Computed values

[SevenNet-l3i5 (machine-learned potential)] Mg3La3Pd2In(10-10) in P-62m, No. 189, 19.6 Å thin film: surface energy = 0.57 J/m2
[PBEsol+D3] SrGaAlSe4(101) in P4/nbm, No. 125, 12.0 Å thin film: calculated smallest direct gap = 1.969 eV
[DFT-r2SCAN] Ni2In2Bi in P3m1, Ag substituting for Bi, 1 in 6: density of states within about 0.4 eV of the Fermi level = 0.431 states/eV per atom
[DFT-PBEsol] BaSrZn2 in P4/mmm, neutral Ba vacancy, 32-atom cell: density of states within about 0.4 eV of the Fermi level = 0.795 states/eV per atom
[r2SCAN+SOC] Ta3Pt4(110) in I4/mmm, No. 139, 7.1 Å thin film: calculated band gap = 0.00 eV
[DFT-HSE06] Sc3RhIn3Sn2 in P-62m, (10-10) surface, 12.7 Å film: calculated band gap = 0.00 eV
[DFT-r2SCAN] In6N5As in Cm, No. 8, neutral vacancy on the nitrogen sublattice (VN) (site 2 of 3), calculated in a cell of 36 atoms: mean outward shift of the defect site's first shell of neighbours = -0.023 Å, largest shift of a host atom = 0.225 Å
[DFT-HSE06] Co3Pt(100) in I4/mmm, No. 139, 5.4 Å thin film (remark: doubtful: the cells may be in different spin or electronic states, so their differences needn't come from the stated change): net magnetic moment = 1.66 μB/atom
[SCAN] NaRhSe2 in R-3m, No. 166: mean electron effective mass = 0.31 m_e
[DFT-r2SCAN] Hf3Ta4C7 in P1, neutral C vacancy (site 5 of 7), 42-atom cell, from the pure elements: formation energy = 1.54 eV
[HISS] monoclinic GeO2 in P21/c, (001) surface, 4.4 Å film: calculated smallest direct gap = 4.507 eV; vs expt.: bulk GeO2 (rutile, P42/mnm): band gap = 4.6 eV (single crystal, spectroscopic ellipsometry)
[PET-OMat-S (machine-learned potential)] B2 rhodium aluminide in Pm-3m, No. 221, cobalt substituting for rhodium (CoRh), substituted fraction x = 1/16: substitution energy = 1.10 eV
[DFT (LDA)] Ta3VW4 in P4/mmm, No. 123 (remark: doubtful: it includes the strain energy of another functional's geometry): formation energy = -0.07 eV/atom
[vdW-DF-C09] Pd in Fm-3m, (311) surface, 10.5 Å film (remark: doubtful: it includes the strain energy of another functional's geometry): surface energy = 2.26 J/m2; vs expt.: Pd (fcc, Fm-3m): mean surface energy = 2.1 J/m²
[DFT-r2SCAN] Sc2FeCo3 in P63/mmc (remark: doubtful): volume = 14.0 Å³/atom
[r2SCAN+SOC] Ir8Rh in I4/mmm, No. 139: density of states within about 0.2 eV of the Fermi level = 0.881 states/eV per atom
[DFT-HSE06] Sb3AsAg4Se8 in R-3m (remark: doubtful: it includes the strain energy of another functional's geometry): formation energy = -0.16 eV/atom
[DFT-r2SCAN] Ba2MnB2O6(100) in C2/m, No. 12, 12.5 Å thin film (remark: not the ground state): ionization energy = 2.57 eV
[rev-vdW-DF2] Ca2Pt4Ga3Al in P-4m2, No. 115, neutral vacancy on the platinum sublattice (VPt) (site 3 of 3), vs. pure elements, 30 atoms/cell (remark: doubtful: it includes the strain energy of another functional's geometry): formation energy = 2.50 eV
[optB88-vdW] MoIr3(0001) in P63/mmc, No. 194, 8.7 Å thin film (remark: doubtful: it includes the strain energy of another functional's geometry): surface energy = 3.00 J/m2
[r2SCAN+rVV10] InGa4As5 in I-4m2, No. 119: volume = 23.6 Å³/atom
[optB88-vdW] Rb2TiF5(010) in Immm, No. 71, 12.6 Å thin film: work function = 2.15 eV
[DFT-r2SCAN] WMoGe4(110) in P4/mmm, No. 123, 9.3 Å thin film: density of states within about 0.2 eV of the Fermi level = 0.578 states/eV per atom
[DFT-PBEsol] BaPbTaNbO6 in I4/mmm, No. 139: formation energy = -2.57 eV/atom